First-principles data

| Crystal | Symmetry | Theory | Formation energy per atom [eV per atom] | experiment |
|---|---|---|---|---|
| TlPb3S3F | R3m, #160 | r2SCAN+rVV10 | -1.0 | - |
| caesium carbonate | P21/c, #14 | DFT (r2SCAN) | -1.9 | formation enthalpy -1148 kJ/mol (298 K) |
| RbGaF4 | Cmcm, #63 | r2SCAN+rVV10 | -3.0 | - |
| Ag2BeGeTe4 | I-4, #82 | r2SCAN+rVV10 | -0.2 | - |
| BeSiN2 | P-4m2 | DFT (r2SCAN) | -1.4 | - |
| Hf2Cu | I4/mcm, #140 | DFT (r2SCAN) | -0.1 | - |
| Sn2(PO4)(OH) | P1, #1 | r2SCAN+rVV10 | -1.8 | - |
| MgGeI4 | P2/m, #10 | r2SCAN+rVV10 | -0.8 | - |
| LuPd2Au | P42/mmc | DFT (r2SCAN) | -0.9 | - |
| Li2CdSiO4 | Pmn21 | DFT (r2SCAN) | -2.4 | - |
| CaCuGeH | P-6m2, #187 | DFT-PBE | -0.3 | - |
| AcPd3 | P63/mmc | DFT (r2SCAN) | -0.7 | - |
| RbAsTe2 | R-3m, #166 | DFT (r2SCAN) | -0.5 | - |
| Cs3CuTeS9 | Cmce, #64 | r2SCAN+rVV10 | -0.6 | - |
| CsCl-type YCu | - | DFT-PBEsol | -0.2 | formation enthalpy -39 kJ/mol |
| Sc3HgO | Pm-3m | DFT (r2SCAN) | -1.6 | - |
| B3AsP2 | R3m, #160 | DFT (r2SCAN) | -0.3 | - |
| BaCo2In6Ga3 | P6/mmm, #191 | DFT-PBEsol | -0.3 | - |
| Ca2Pd3PtAs3 | Imm2, #44 | DFT (r2SCAN) | -0.9 | - |
| lithium tetrasilicate | P2, #3 | r2SCAN+rVV10 | -2.9 | - |
| Sr2Pd2GeP | P-6m2, #187 | r2SCAN+rVV10 | -0.9 | - |
| zinc tetraphosphide | P21/c, #14 | r2SCAN+rVV10 | -0.1 | - |
| Zr5NiIn2 | I4/mcm, #140 | r2SCAN+rVV10 | -0.3 | - |
| SrHgBiH | P3m1, #156 | DFT (r2SCAN) | -0.5 | - |